| Compound | Space group | Functional | Volume per atom [Å^3/atom] | experiment |
|---|---|---|---|---|
| CdBa₂As₂ | Ibam, orthorhombic | r2SCAN | 32.9 | CdBa2As2 (Cmc21): volume 32.18 Å³/atom (150 K, diffraction) |